LAK run on L12 TiPt3 in Pm-3m, +2% uniaxial strain along [111], other dimensions held finished: density of states N(E) averaged over approximately EF ± 0.2 eV = 0.352 states/eV per atom, average Fermi velocity = 2.688 10⁵ m/s, strain energy = 7.176 meV/atom, σ (uniaxial, tension positive) = 7.127 GPa
PBEsol run on NiSi in Pmmn, +1.5% shear, axes [010] and [100] finished: density of states N(E) averaged over approximately EF ± 0.2 eV = 0.278 states/eV per atom, average Fermi velocity = 5.764 10⁵ m/s, strain energy = 1.011 meV/atom, shear stress τ = 1.927 GPa
HSE03 run on K6Zn3O in C2/m, on the lattice of K6Hg3O finished: density of states N(E) averaged over approximately EF ± 0.2 eV = 0.398 states/eV per atom
r2SCAN run on PdNiCuIn in I-4m2 finished: density of states N(E) averaged over approximately EF ± 0.2 eV = 0.308 states/eV per atom, average Fermi velocity = 8.230 10⁵ m/s, Drude plasma energy ħω_p averaged over directions = 6.431 eV, ħω_p,ab = 5.533 eV, free-carrier plasma energy in the c direction = 7.929 eV, direction-averaged ρλ = 10.53 10⁻¹⁶ Ω m²
BLYP run on ScPdAg4 in F-43m finished: density of states N(E) averaged over approximately EF ± 0.2 eV = 0.764 states/eV per atom
r²SCAN+SOC run on Ta2Co in I4/mcm, under biaxial strain of +2% in the (110) plane (remark: doubtful: the average over energy may be far from the value at the Fermi level itself, and can even change the other way) finished: density of states N(E) averaged over approximately EF ± 0.2 eV = 0.857 states/eV per atom
LDA run on CGe3Si in Imm2 finished: density of states N(E) averaged over approximately EF ± 0.2 eV = 0.044 states/eV per atom
PBEsol run on Ga2SbS4 in I4/m, +1.6% biaxial strain in the (001) plane (remark: doubtful: a missing or small moment may come from starting with too little spin, or none) finished: density of states N(E) averaged over approximately EF ± 0.2 eV = 0.614 states/eV per atom
r2SCAN run on PtSe2 in Pnnm finished: density of states N(E) averaged over approximately EF ± 0.2 eV = 0.495 states/eV per atom, Drude plasma energy ħω_p averaged over directions = 2.758 eV, direction-averaged ρλ = 26.09 10⁻¹⁶ Ω m²; vs lab value: PtSe2 (P-3m1): plasma energy = 1.09 eV (in the basal plane, at 10 K, from infrared reflectivity, on a single crystal)
r²SCAN+D3(BJ) run on PdNiTe4 in P2/m, +2.25% shear strain between [001] and [010] finished: density of states N(E) averaged over approximately EF ± 0.2 eV = 0.462 states/eV per atom, strain energy = 1.553 meV/atom, shear stress τ = 0.994 GPa
PBEsol+SOC run on PtAu3 in P4/mmm finished: density of states N(E) averaged over approximately EF ± 0.2 eV = 0.478 states/eV per atom, average Fermi velocity = 6.720 10⁵ m/s
TASK run on CsNaMoCl6 in P312, ε_biax = +2.4% in the (0001) plane, all other strains zero (remark: doubtful: the run may have ended in a false, metastable or unconverged electronic or spin state) finished: density of states N(E) averaged over approximately EF ± 0.2 eV = 0.876 states/eV per atom, spin polarization near the Fermi level = 100 %, largest single-site spin moment (m_max) = 1.924 μ_B
HSE06 run on VRh2 in Cmcm finished: density of states N(E) averaged over approximately EF ± 0.2 eV = 0.632 states/eV per atom
WC run on Cs2NbF4 in I4/mmm finished: density of states N(E) averaged over approximately EF ± 0.2 eV = 0.770 states/eV per atom
LDA (VWN) run on Nb4AlC2As in P-6m2 finished: density of states N(E) averaged over approximately EF ± 0.2 eV = 0.380 states/eV per atom
vdW-DF3-opt1 run on LaRh2Zn3 in P6/mmm finished: density of states N(E) averaged over approximately EF ± 0.2 eV = 0.497 states/eV per atom
HSE06 run on PdPt2Bi2 in R-3m finished: density of states N(E) averaged over approximately EF ± 0.2 eV = 0.335 states/eV per atom
mBEEF run on Sr3N2 in P-3m1 finished: density of states N(E) averaged over approximately EF ± 0.2 eV = 1.053 states/eV per atom
HSE06 run on CaGeC in P4/nmm finished: density of states N(E) averaged over approximately EF ± 0.2 eV = 0.161 states/eV per atom
r2SCAN run on Ge4Sn in C2/m finished: density of states N(E) averaged over approximately EF ± 0.2 eV = 0.014 states/eV per atom
LAK run on ScRhNiIn in F-43m finished: density of states N(E) averaged over approximately EF ± 0.2 eV = 0.786 states/eV per atom, average Fermi velocity = 3.934 10⁵ m/s
N12 run on TiPdGe in P-62m, +1% uniaxial deformation along [11-20], cell otherwise fixed finished: density of states N(E) averaged over approximately EF ± 0.2 eV = 0.494 states/eV per atom, strain energy = 1.027 meV/atom, σ (uniaxial, tension positive) = 2.542 GPa
r2SCAN run on Ta5Rh in P4/mmm finished: density of states N(E) averaged over approximately EF ± 0.2 eV = 0.769 states/eV per atom
HSE06 run on YScAg2 in Fm-3m finished: density of states N(E) averaged over approximately EF ± 0.2 eV = 0.539 states/eV per atom, average Fermi velocity = 6.048 10⁵ m/s, arithmetic mean of the Voigt and Reuss shear moduli = 24.68 GPa, VRH-averaged elastic modulus E = 66.63 GPa, stiffness matrix element C11 = 99.47 GPa, stiffness matrix element C12 = 61.15 GPa